GaInN2 (space group Cm) was studied in HSE06@PBE, where its calculated smallest direct gap equals 1.288 eV. In the lab, In0.5Ga0.5N (alloy, wurtzite, P63mc) shows a band gap of 1.75 eV (film, 295 K, optical absorption).
AgLiN2O4 (space group Cm) was studied in PBE+D3(BJ), where its formation energy equals -0.64 eV/atom.
Within LDA, GePd4V (space group P-6m2) is found to have a magnetic moment of 0.25 μB/atom.
Within GLLB-SC, Sn3SiGe5C9 (space group P31m) (+1% biaxial strain in the (0001) plane) is found to have a hole mass (harmonic mean over directions) of 0.374 m_e.
EuCu5Sn (space group P63/mmc) was studied in PBE+U, where its magnetic moment equals 0.00 μB/atom.
Within PBE+D3(BJ), Mo3SSe7W (space group P3m1) is found to have a volume of 19.4 Å³/atom.
Within PBEsol, fct iron platinum is found to have a density of states within about 0.2 eV of the Fermi level of 0.647 states/eV per atom, a mean Fermi velocity of 5.147 10⁵ m/s, a spin polarisation near the Fermi level of -34.86 %, a shear modulus (Hill average) of 110.3 GPa, a Young's modulus (Hill average) of 285.9 GPa and an elastic constant C11 of 445.4 GPa.
C5Si4Sn (space group I-4) was studied in PBE+D3(BJ) (remark: doubtful), where its electron effective mass equals 0.31 m_e.
Within r2SCAN, Laves phase Bi2Rb is found to have a formation energy of -0.34 eV/atom.
Within rev-vdW-DF2, paraelectric antimony sulfide iodide (under uniaxial strain of -1.2% in the [010] direction) is found to have an energy relative to the unstrained cell of 0.715 meV/atom and a uniaxial stress, positive in tension of -0.626 GPa.
MgGaAlSe4 (space group I-4) (at 4 GPa) was studied in PBEsol, where its static dielectric constant equals 9.2.
Mg2O3Zn (space group P-3m1) (+3% biaxial strain in (0001), no Poisson relaxation) was studied in PBEsol, where its lowest optical phonon at the zone centre (negative if imaginary) equals 116.2 cm⁻¹, its mean electronic relative permittivity equals 3.856, its long-wavelength refractive index (mean over directions) equals 1.964 and its birefringence (extraordinary less ordinary index) equals -0.036.